the chromium platinum phosphide CrPt5P (No. 123) ((100)-layered antiferromagnetic order) was studied in r2SCAN-L, where its magnetic moment per atom equals 0.0 μ_B/atom.
Within r2SCAN meta-GGA, NaTiS2 (P-3m1) is found to have a cell volume per atom of 18 Å³/atom. Experimentally, NaTiS2 (R-3m) has a volume of 17.87 Å³/atom (diffraction).
Within DSH, ordered Sc0.2In0.6Al0.2N (No. 44) (ε_biax = +3% in the (001) plane) is found to have a calculated smallest valence-to-conduction band gap at the same k-point of 1.830 eV.
Within PET-OMat-S (machine-learned potential), Sc2CoNiZn2 intermetallic (No. 53) is found to have a Voigt–Reuss–Hill shear modulus of 43.84 GPa, a polycrystalline Young's modulus (Hill) of 116.2 GPa, a max. Γ phonon freq. (computed cell) of 303.2 1/cm, a ΔE relative to the Pmma configuration of -1.067 meV per atom, a polycrystalline Poisson's ratio ν (Hill average) of 0.326 and a polycrystalline P-wave velocity of 5.232 km/s.
Within DFT (PBEsol), the hafnium niobium boride Hf2Nb2B3 (No. 12) is found to have a formation energy from the elements of -0.4 eV atom⁻¹.
Within MACE-MPA-0 (machine-learned potential), the indium scandium gallium nitride In2Sc3Ga2N7 (No. 107) is found to have a lowest zone-center optical phonon frequency (negative if imaginary) of -172.2 1/cm.
Within DFT (PBEsol), Fe5Co6Ga intermetallic (No. 65) is found to have a formation energy from the elements of -0.1 eV atom⁻¹.
Within MS0, NiRu7 intermetallic (No. 225) is found to have a formation energy from the elements of 0.2 eV atom⁻¹.
Within r2SCAN0, S4SeTi (No. 10) is found to have a threshold energy for strong absorption (10 per micrometer) of 1.970 eV, a R(589 nm) of 49.56 %, a n(589 nm) of 5.546, a 589 nm extinction coefficient of 1.061, a n(193 nm) of 1.361 and a 193 nm extinction coefficient of 2.922.
Within HSE06+D3(BJ), C2H9N4O4P (No. 9) is found to have a calculated band gap of 6.4 eV.
Within DFT-LDA, BiBrPo (No. 156) (uniaxial strain ε = +2% along [11-20]) is found to have an electron effective mass m* of 0.12 mₑ.
Within DFT (PBEsol), tetragonal BaTiO3 (P4mm) (-2.4% uniaxial strain along [110]) is found to have a cell volume per atom of 13 Å³/atom. Experimentally, unstrained BaTiO3 (P4mm) has a volume of 12.86 Å³/atom (diffraction).